{"compound": "α-cristobalite GeO2", "space_group": "P41212", "method": "r2SCAN-L", "cell volume per atom [A^3/atom]": 14.3, "measured": "GeO2 (P42/mnm): volume = 9.20 Å³/atom (diffraction)"}